DFT results

[hybrid DFT (HSE06)] tetragonal Nb5Se4 in I4/m, uniaxially strained by +1.5% along [100]: computed energy band gap = 0.0 eV [expt.: unstrained Nb5Se4 (I4/m): band gap = 0 eV (a metal, no gap)]
[DFT (LDA)] tetragonal CeIrGa3 in I4mm: computed energy band gap = 0.0 eV
[hybrid DFT (HSE06)] tetragonal ZnCdTeSe in P4/mmm: computed energy band gap = 0.0 eV
[hybrid DFT (HSE06)] tetragonal SrMoPO2 in P4/mmm, at 16 GPa: computed energy band gap = 0.0 eV
[TPSS] cubic TiNi3 in Fm-3m: computed energy band gap = 0.0 eV
[MS0] monoclinic Hf3VMoC5 in Cm, using the Ti3VMoC5 cell parameters: computed energy band gap = 0.0 eV
[AM05] monoclinic HfTa2TiO8 in P2/m: computed energy band gap = 0.0 eV
[optB86b-vdW] orthorhombic MnSi6 in Cmcm: computed energy band gap = 0.0 eV
[vdW-DF] rhombohedral In4AlAsSb4 in R3m, under biaxial strain of -0.5% in the (0001) plane: computed energy band gap = 0.0 eV
[rMS-RPBEl] monoclinic BeHg3TeSe3 in Cm: computed energy band gap = 0.0 eV
[DFT (PBEsol)] hexagonal MnFe6Ge in P-6m2, ε = +3.6% along [11-20], all other strain components zero (remark: doubtful): computed energy band gap = 0.0 eV
[PBE0] C12H6N2O2S in P21/c: computed energy band gap = 3.8 eV
[hybrid DFT (HSE06)] monoclinic Sr2RuFeO6 in C2/m, uniaxially strained by -1% along [100]: computed energy band gap = 1.5 eV
[RS-DDH] trigonal TlNiAlF6 in P312, ε_biax = +3.6% in the (0001) plane, all other strains zero (remark: doubtful: the k-points may have missed a band edge, or a crossing of bands): computed energy band gap = 8.4 eV
[hybrid DFT (HSE06)] MgSrO4 in C2/m, at 12 GPa: computed energy band gap = 4.1 eV
[HSEsol] trigonal Cs2SO3 in P-3m1: computed energy band gap = 5.6 eV